Computed values

crystal & symmetry & case & measured & method & remark & result \\
\hline
TaVGa & Imma & +1% biaxial strain in the (100) plane, other dimensions held & - & r2SCAN & without LO-TO splitting & highest Γ-point phonon frequency 391 cm-1 \\
ScGaAlN3 & P3m1 & +1.5% biaxial strain in the (0001) plane, other dimensions held & - & vdW-DF-C09 & - & total energy per atom referenced to zero strain 7.801 meV atom⁻¹; avg. in-plane stress (+ = tension) 8.291 GPa \\
HfV2S3Se3 & P3m1 & on the lattice of HfSn2S3Se3 & - & PBEsol+SOC & - & total magnetic moment per atom 0.3 μB/atom \\
CdTe & C2 & - & CdTe (F-43m): density 5.849 g/cm³ & PBEsol & - & lattice parameter along the a axis 7.834 Å; b 4.526 Å; c 10.26 Å; density 6.574 g/cc; avg. NN distance rNN 2.833 Å; mean nearest-neighbour (NN) distance of tellurium for a coordination number of 4 2.836 Å \\
Ga2Sc2YN5 & I4/mmm & on the lattice of YSc2In2N5 & - & LAK & doubtful: the gap is so narrow that the bands may be crossed or inverted & computed min. direct gap 0.109 eV \\
Y2Si & R-3m & - & - & PBEsol & without LO-TO splitting & highest Γ-point phonon frequency 272 cm-1 \\
Ta2YLaO8 & P2 & -1.2% biaxial strain in the (001) plane & - & SevenNet-0+D3(BJ) (machine-learned potential) & - & total energy per atom referenced to zero strain 2.530 meV atom⁻¹; avg. in-plane stress (+ = tension) -2.604 GPa \\
W3Te5S & Cm & - & - & MACE-MPA-0 (machine-learned potential) & doubtful: it includes the strain energy of another functional's geometry & formation energy per atom -0.2 eV per atom \\
YBiO2I2 & P4mm & +2% biaxial strain in the (001) plane & - & evGW@r2SCAN & - & computed min. direct gap 3.747 eV \\
SnZnCuIr & I-4m2 & - & - & PBEsol & - & computed band gap 0.0 eV \\
BiTlSTe & R3m & on the lattice of KBiSTe & - & PET-OMAD-S (machine-learned potential) & without LO-TO splitting & highest Γ-point phonon frequency 179 cm-1 \\
Al8PtNi3 & Pm-3m & - & - & HSE06 & - & bulk elastic modulus 125 GPa \\
RuHf2 & P-3m1 & - & - & HSE12 & - & DOS near EF (about ±0.2 eV) 0.850 states/eV per atom \\
AlBN2 & R3m & at 3 GPa & - & AM05 & - & computed band gap 2.8 eV \\
TaYAs & I4/mmm & - & - & PBEsol & - & lowest q = 0 optical phonon frequency ν_opt (minus sign if imaginary) 120.5 cm-1 \\
CrSiTe3 & R-3 & - & ordered moment 2.8 μB (rhombohedral van der Waals layered, single crystal, for Cr, 2 K, isothermal magnetization) & r2SCAN+D3(BJ) & - & maximum atom-resolved spin moment 3.313 Bohr magnetons \\
Al2GaP2Sb & Imm2 & - & - & HSE06 & - & computed min. direct gap 1.481 eV; hole effective mass (harmonic mean over directions) 0.254 m_e \\
ZrLa2BaO6 & R3 & - & - & WC & - & computed min. direct gap 4.177 eV \\
HfGeO4 & Pmmm & - & - & DSH & - & computed band gap 4.2 eV \\
AgInTe2 & P-4m2 & - & AgInTe2 (I-42d): thermal conductivity 1.57 W/(m K) (polycrystal, 295 K, less the electrons' part, laser flash); AgInTe2 (chalcopyrite, I-42d): thermal conductivity 1.55 W/(m K) & PET-MAD-S 1.6 (machine-learned potential) & - & direction-averaged lattice contribution to the thermal conductivity at 300 K 1.979 W/m-K; phonon thermal conductivity κph in the plane normal to c at 300 K 2.064 W/m-K; κph ∥ c at 300 K 1.810 W/m-K; isotopically pure lattice thermal conductivity κ_pure at 300 K, averaged over x, y and z 1.986 W/m-K \\
SrLi4Sb2 & R-3m & +1.5% shear strain between [1-100] and [0001] & - & r2SCAN & - & lowest q = 0 optical phonon frequency ν_opt (minus sign if imaginary) 66.56 cm-1 \\
3R-MoTe2 & - & at 6 GPa & MoTe2 (hexagonal, P63/mmc) at ambient pressure: density 7.7 g/cm³ (298 K) & r2SCAN+rVV10 & - & lattice parameter along the a axis 3.474 Å; c 19.97 Å; density 8.382 g/cc; avg. NN distance rNN 2.693 Å; minimum first-shell distance around Te 2.692 Å; longest Te bond length in the first coordination shell 2.696 Å \\
Sc2S & P4/nmm & +1.5% biaxial strain in the (100) plane & - & r2SCAN-L & - & mean atomic volume 21 Å^3/atom \\
Ti4N3O & Cmmm & - & - & r2SCAN & - & formation energy per atom -2.2 eV per atom \\
CaMnF6 & R-3m & - & - & PBEsol & - & total magnetic moment per atom 0.4 μB/atom \\
ZnV4GaC2 & P-6m2 & - & - & r2SCAN & - & ρph(300 K) in the ab plane 30.45 μΩ·cm; phonon contribution to the c-axis resistivity at 300 K 113.4 μΩ·cm; λep 0.317; electron mean free path at 300 K 5.235 nm \\
Ga2SbSe4 & I4/m & - & - & HSE06 & - & bulk elastic modulus 17 GPa \\
FeRuSrB2 & I-4m2 & - & - & SevenNet-l3i5 (machine-learned potential) & without LO-TO splitting & highest Γ-point phonon frequency 534 cm-1 \\
Zn3MgTeSe3 & Pm & on the lattice of CdZn3TeSe3 & - & r2SCAN & without LO-TO splitting & highest Γ-point phonon frequency 295 cm-1 \\
tiemannite (HgSe) & - & - & volume 27.98 Å³/atom (diffraction) & N12-SX & - & mean atomic volume 30 Å^3/atom \\
tetragonal ZnP2 & - & -1.5% uniaxial strain along [001] & unstrained ZnP2 (P41212): band gap 2.21 eV (optical spectra) & HSE06 & - & computed band gap 2.1 eV \\
Mo3Ir & Pm-3n & at 5 GPa & Mo3Ir (A15, Pm-3n) at ambient pressure: a = 4.959 Å & r2SCAN & - & lattice parameter along the a axis 4.940 Å; density 13.22 g/cc; avg. NN distance rNN 2.543 Å; minimum first-shell distance around Ir 2.762 Å; longest Ir bond length in the first coordination shell 2.762 Å; volume change -1.603 % \\